Yb₂Ni₁₂P₇ in P-6 by PBE0 => atomic volume 12 Å3/atom; vs experiment: volume = 12.36 Å³/atom (diffraction)
CeRh₃ in Pm-3m by HSEsol => atomic volume 16 Å3/atom; vs experiment: volume = 16.28 Å³/atom (diffraction)
alpha-bismuth by MS2 => atomic volume 34 Å3/atom; vs experiment: volume = 35.39 Å³/atom (diffraction)
A15 vanadium-gallium in Pm-3n by PBEsol => atomic volume 13 Å3/atom
SiS2-type beryllium chloride by r²SCAN => atomic volume 24 Å3/atom; vs experiment: volume = 22.58 Å³/atom (diffraction)
Zr₅Sn₃ in P6₃/mcm by PET-OMat (a learned potential that was trained on PBE), at its own relaxed structure and not DFT's => atomic volume 23 Å3/atom
B20 PdGa by revPBE+D3 => atomic volume 14 Å3/atom; vs experiment: volume = 14.68 Å³/atom (295 K, diffraction)
thallium bismuth telluride in R-3m by vdW-DF2 => atomic volume 40 Å3/atom